{"formula": "Cu3ZrO4", "sg": "P1", "xc": "DFT-r2SCAN", "ΔEf [eV/atom]": -1.71}
{"formula": "Ni2Ga2O5", "sg": "P-1", "xc": "r²SCAN+U", "remark": "the magnetic order is undecided", "largest site-resolved magnetic moment [Bohr magnetons]": 1.68, "μ_0M_s [T]": 0.13, "magnetic energy difference ΔE = E_other − EFM (lowest-energy other order) [meV per magnetic atom]": -58.8}
{"formula": "BaSnSb2S6", "sg": "P21/m", "xc": "r²SCAN+rVV10", "ΔEf [eV/atom]": -0.80}
{"formula": "Ca3Sn", "sg": "Pnma", "xc": "the RPA on formation and cohesion (on r²SCAN's orbitals)", "remark": "from white Sn", "energy of formation from the elements within the RPA [eV/atom]": -0.48}
{"formula": "ScSb3Te6", "sg": "P21/m", "xc": "r²SCAN+rVV10", "cell volume per atom [Å^3/atom]": 32.5}
{"formula": "Mn2F5", "sg": "P-1", "xc": "DFT-HSE06", "cell volume per atom [Å^3/atom]": 13.6}
{"formula": "Co10Ni5Pt4Ge", "sg": "P4/mmm", "xc": "DFT-r2SCAN", "shear modulus G [GPa]": 91, "tensile modulus [GPa]": 238}
{"formula": "AlGe3N5", "sg": "P21", "xc": "DFT-r2SCAN", "calculated Eg^dir [eV]": 3.20}
{"formula": "Ni2V2O7 (nickel pyrovanadate)", "sg": "Fdd2", "xc": "r²SCAN+U", "ΔEf [eV/atom]": -1.92}
{"formula": "AgNiSbXeF11", "sg": "C2/c", "xc": "DFT-r2SCAN", "mass density [g/cc]": 4.60, "E_compound − E_competing phases [meV per atom]": 51, "cohesive energy (E_coh) [eV/atom]": 3.10}
{"formula": "Nb5Fe3", "sg": "C2/m", "xc": "DFT-r2SCAN", "mass density [g/cc]": 8.27, "E_compound − E_competing phases [meV per atom]": 161, "cohesive energy (E_coh) [eV/atom]": 5.63, "DOS at the Fermi level [per eV per atom]": 0.96}
{"formula": "LiGaGeSiN4", "sg": "I-4", "case": "(110) surface plane", "xc": "DFT-r2SCAN", "remark": "may be polar", "surface energy per unit area [J m⁻²]": 2.46}
{"formula": "TiMn2", "sg": "R-3m", "experiment": "TiMn2 (P63/mmc): volume 13.38 Å³/atom (diffraction)", "xc": "DFT-r2SCAN", "cell volume per atom [Å^3/atom]": 13.8}
{"formula": "Cr2GeN", "sg": "Cmcm", "case": "(113) surface plane", "xc": "DFT-r2SCAN", "surface energy per unit area [J m⁻²]": 1.28}
{"formula": "BiAl2O5", "sg": "Pmc21", "xc": "r²SCAN+rVV10", "mass density [g/cc]": 6.73, "E_compound − E_competing phases [meV per atom]": 66, "cohesive energy (E_coh) [eV/atom]": 5.52, "DOS at the Fermi level [per eV per atom]": 0.20}
{"formula": "SrCoMnN2", "sg": "Cmcm", "xc": "DFT-r2SCAN", "mass density [g/cc]": 5.84, "E_compound − E_competing phases [meV per atom]": 107, "cohesive energy (E_coh) [eV/atom]": 4.43, "DOS at the Fermi level [per eV per atom]": 0.39}
{"formula": "ordered Sc1.5In1.5NOF10", "sg": "P-1", "xc": "DD-RSH-CAM with spin-orbit coupling", "calculated excess of the smallest direct bandgap over the fundamental bandgap at the DD-RSH-CAM level [eV]": 0.00}
{"formula": "YMo4N5", "sg": "P4/mmm", "xc": "r²SCAN+rVV10", "ΔEf [eV/atom]": -0.90}
{"formula": "Fe14CoGe", "sg": "Cmmm", "case": "(111) surface plane", "xc": "DFT-r2SCAN", "surface energy per unit area [J m⁻²]": 2.38}
{"formula": "SrTiTeO5", "sg": "P4/mmm", "xc": "DFT-r2SCAN", "cell volume per atom [Å^3/atom]": 14.6}
{"formula": "FeCoAu2", "sg": "I4/mmm", "xc": "DFT-r2SCAN", "ΔEf [eV/atom]": 0.15}
{"formula": "Ni3Fe8TeO18", "sg": "P3", "xc": "r²SCAN+U", "bulk modulus [GPa]": 202}
{"formula": "LiAgBeSiS4", "sg": "Pc", "xc": "r²SCANh", "ΔEf [eV/atom]": -0.97}
{"formula": "SbAs", "sg": "Pnma", "xc": "r²SCAN+rVV10", "shear modulus G [GPa]": 19, "tensile modulus [GPa]": 47}